Calculated properties

Task: estimate the r²SCAN result for TaRuCN (P3m1).
Answer: E$_{form}$ -0.2 eV atom⁻¹

Task: estimate the vdW-DF result for BiMn2SbO6 (Cm).
Answer: average volume per atom 13 Å3/atom

Q: What does MACE-MPA-0 (machine-learned potential) give for AuBiZr2O6 (P4/mmm)?
A: The average volume per atom is 14 Å3/atom.

Task: estimate the GGA-PBEsol result for TiSiC2 (R3m) (-0.8% uniaxial strain along [0001]).
Answer: mean transverse normal strain 0.182 %

Q: What does PET-OMAD-S (machine-learned potential) give for HfTa$_2$NbC$_4$ (P2/m)?
A: The lowest zone-centre optic mode frequency (negative when imaginary) is 98.09 1/cm.

Task: estimate the PBE+D4 result for HgCdSTe (P3m1).
Answer: E$_{form}$ -0.3 eV atom⁻¹

Experiment gives Ir (Fm-3m) a volume of 14.15 Å³/atom (diffraction).
Q: What does MACE-MPA-0 (machine-learned potential) give for bcc iridium?
A: The average volume per atom is 15 Å3/atom.

Task: estimate the GGA-PBE result for CoNi$_2$Cu (C2/m) (-2% biaxial strain in the (001) plane).
Answer: magnetic moment per atom 0.7 μ_B/atom

Q: What does LDA give for MnFeCo$_3$Ni$_3$ (P$\bar{4}$m2) (remark: doubtful: it includes the strain energy of another functional's geometry)?
A: The E$_{form}$ is 0.1 eV atom⁻¹.

Task: estimate the rev-vdW-DF2 result for WMo3Te8 (Imm2) (+2.4% uniaxial strain along [010], other dimensions held).
Answer: avg. NN distance r$_{NN}$ 2.734 angstrom, shortest W nearest-neighbour distance 2.736 angstrom and largest W–ligand distance in the first coordination shell 2.738 angstrom

Task: estimate the GGA-PBE result for Pr$_2$Mn$_9$Co$_3$P$_7$ (Pm).
Answer: lattice constant a 9.259 angstrom, length of lattice vector b 3.678 angstrom, length of lattice vector c 9.266 angstrom and β angle of the conventional unit cell 119.9 deg

Q: What does GGA-PBE give for Cu$_2$Al$_3$ (P$\bar{3}$m1) (+1.6% biaxial strain in the (0001) plane, other dimensions held)?
A: The density of states within about 0.2 eV of the Fermi energy is 0.293 states/eV per atom, the energy difference ΔE with respect to the unstrained lattice is 5.961 meV atom⁻¹ and the mean in-plane stress σ$_∥$ (positive = tensile) is 3.756 GPa.

Q: What does PBE+D3(BJ) give for ReSSe (P$\bar{6}$m2)?
A: The E$_{form}$ is -0.2 eV atom⁻¹.

Task: estimate the PW91 result for CoCuTe$_4$ (P2$_1$/c) (+3% biaxial strain in the (001) plane).
Answer: calculated electronic band gap 0.0 eV

Task: estimate the GGA-PBE result for Ca$_2$TiMnO$_6$ (P4/mmm) (remark: not the ground state; doubtful: it includes the strain energy of another functional's geometry).
Answer: E$_{form}$ -2.6 eV atom⁻¹

When ZnGeAs2 (I-42d) is measured, the transverse speed of sound is 2.73 km/s and the Debye temperature is 263 K (from elastic constants).
Q: What does PBE+D3 give for chalcopyrite ZnGeAs2 (I-42d)?
A: The single-crystal elastic constant C44 is 50.53 GPa, the Poisson's ratio from the Hill-averaged bulk and shear moduli is 0.270, the isotropic aggregate V$_P$ is 4.832 km s⁻¹, the shear sound speed (polycrystalline) is 2.713 km s⁻¹ and the Debye temperature from elastic constants is 315.6 K.

Q: What does GGA-PBE give for WMoGeSi$_3$ (P4mm)?
A: The lattice constant a is 3.254 angstrom, the length of lattice vector c is 15.97 angstrom, the density ρ is 8.580 g cm⁻³, the avg. NN distance r$_{NN}$ is 2.620 angstrom, the shortest Si nearest-neighbour distance is 2.587 angstrom and the largest Si–ligand distance in the first coordination shell is 2.777 angstrom.

Task: estimate the revPBE+D3(BJ) result for TlBiI$_4$ (Cmmm).
Answer: electron effective mass 0.30 m_0

Q: What does SevenNet-0 (machine-learned potential) give for AlBNSb (P3m1)?
A: The average volume per atom is 14 Å3/atom.

Task: estimate the SCAN result for Hf$_2$SnGeO$_8$ (Cmmm) (+1% biaxial strain in the (001) plane, other dimensions held).
Answer: electron effective mass 0.34 m_0

Q: What does GW (G₀W₀@PBEsol) give for PbGeO2 (P4mm)?
A: The calculated electronic band gap is 1.5 eV.

Task: estimate the revPBE result for Cd$_4$MnSe$_5$ (R3m) (at 4 GPa).
Answer: average volume per atom 28 Å3/atom

Q: What does GGA-PBEsol give for Ga$_3$PAs$_2$ (P6$_3$mc) (+0.8% biaxial strain in the (10-10) plane)?
A: The harmonic mean of the directional hole effective masses is 0.119 m_0, the energy difference ΔE with respect to the unstrained lattice is 1.139 meV atom⁻¹ and the mean in-plane stress σ$_∥$ (positive = tensile) is 1.250 GPa.

Task: estimate the LDA result for orthorhombic lanthanum tantalate (+1% biaxial strain in the (001) plane).
Answer: largest La–ligand distance in the first coordination shell 2.926 angstrom